compound & space group & case & functional & remark & computed band gap [eV] & experiment \\
\hline
RuCo2Al3 (110) surface & #123 & slab thickness = 6.1 Å & HSE06 & - & 0.00 & - \\
BaAgSb & - & (100) film, about 7 Å thick (on the ordered crystal's own axes), with Cu for the outermost Ag & HISS & - & 0.00 & - \\
As3SeS2Cl3 & #146 & - & DD-r²SCANH & - & 1.94 & - \\
InGaAsSb & #99 & - & r²SCAN+SOC & - & 0.00 & - \\
CrPt4 & #87 & - & PBEsol & - & 0.00 & - \\
Zr3Ir2RhAl3 & P-62m & - & HSE06 & - & 0.00 & - \\
K2Sb2SSe3 & P1 & - & HSE06 & - & 1.99 & - \\
Ge9C & R3m & (11-20) surface, 7.8 Å film & vdW-DF3-opt2 & - & 0.00 & - \\
MgZr (100) surface & #129 & slab thickness = 9.2 Å & r²SCAN+SOC & - & 0.00 & - \\
Ba4Mg4AlGa3 & #107 & - & WC & - & 0.00 & - \\
InTeS (010) surface & #63 & slab thickness = 13.8 Å & HSE06 & - & 0.00 & - \\
SrAg2In5 & - & (010) slab, approximately 12 Å thick, indexed in the ordered unit cell, with Pb on the outermost In sites & PBEsol & - & 0.00 & - \\
Cs2AgFeCl6 double perovskite (110) surface & - & slab thickness = 14.3 Å & r2SCAN & not the ground state & 0.79 & bulk Cs2AgFeCl6 (cubic double perovskite, Fm-3m): band gap = 1.6 eV (UV-Vis diffuse reflectance) \\
GaBP2 & P3m1 & (11-20) surface, 5.2 Å film & LDA & - & 0.00 & - \\
SrGeOSe2 & #19 & - & HISS & - & 3.99 & band gap = 3.16 eV (orthorhombic) \\
Rb2PdSSe & #36 & - & HISS & - & 2.61 & - \\
C54 TiGe2 (110) surface & #70 & slab thickness = 8.6 Å & HSE12 & - & 0.00 & bulk TiGe2 (Fddd): band gap = 0 eV (metallic, no gap) \\
Li3SmBi2 & #164 & - & HISS & - & 0.00 & - \\
Ir3RhCo4 (11-20) surface & #160 & slab thickness = 5.3 Å & r2SCAN & - & 0.00 & - \\
Fe2RuSn3 & #74 & - & HSE06 & - & 0.00 & - \\
BaLa4 (101) surface & #139 & slab thickness = 11.0 Å & r2SCAN & - & 0.00 & - \\
WSTe & #51 & 2D sheet, 2-layer slab & HSE06+D3 & - & 1.64 & - \\
NbMo3W2CN5 & #6 & - & LDA & - & 0.00 & - \\
ordered Sr0.5Ca0.5Ga & - & (010) slab, approximately 8 Å thick, indexed in the ordered unit cell, with Mg on the outermost Ca sites & vdW-DF-C09 & - & 0.00 & - \\